| formula | symmetry | case | method | remark | result | measured |
|---|---|---|---|---|---|---|
| HfVW2 | F-43m | - | DFT (PBEsol) | doubtful: two programs disagree under PBEsol | total EPC strength λ 0.585 | - |
| Be2F3I | Cm | - | rVV10 | - | lowest Γ-point phonon frequency excluding acoustic modes (imaginary reported as negative) 50.78 cm^-1 | - |
| Mg4CdS4Se | I-4m2 | -1.5% equibiaxial strain in (110) | optB86b-vdW | - | strain energy per atom 1.755 meV atom⁻¹; half-trace of the in-plane stress tensor (compression negative) -0.757 GPa | - |
| Ba2AlSbO6 | Fm-3m | - | r2SCAN meta-GGA | - | calculated lowest direct bandgap 2.303 eV | - |
| ZnIr2V | P4/mmm | - | DFT (PBEsol) | - | E_form -0.39 eV per atom | - |
| Mo3W4Nb2 | P-3m1 | - | r2SCAN meta-GGA | - | E_form -0.04 eV per atom | - |
| RhLiF6 | R-3 | - | DFT (PBEsol) | - | E_form -1.83 eV per atom | - |
| PdZrTe4 | P-3m1 | - | DFT (PBEsol) | - | E_form -0.60 eV per atom | - |
| VSn3O8 | Immm | - | DFT (PBEsol) | - | magnetic moment 0.08 μB per atom | - |
| NiMnPt2Co4Cu4 | I4/mmm | - | HSE06 hybrid DFT | - | calculated band-gap energy 0.00 eV | - |
| RhNb3 | Fm-3m | - | r2SCAN meta-GGA | - | a-axis lattice constant 6.442 Å; crystal density 9.481 g cm⁻³; avg. NN distance rNN 2.790 Å | - |
| Al10TaW | P312 | - | DFT (PBEsol) | - | E_form -0.17 eV per atom | - |
| 2H-silver aluminate | - | +3% [0001] uniaxial strain | MS-PBEl | - | calculated band-gap energy 1.30 eV | unstrained AgAlO2 (Pna21): band gap = 2.83 eV |
| YCo2Ag | P4/mmm | - | r2SCAN+SOC | - | magnetic moment 0.42 μB per atom | - |
| Au4Pd4Ge | I4/mmm | - | rev-vdW-DF2 | - | E_form -0.13 eV per atom | - |
| Mo3V3Si2 | R32 | - | HSEsol | - | density of electronic states g(E) within roughly 0.2 eV on either side of the Fermi level 0.272 states/eV per atom | - |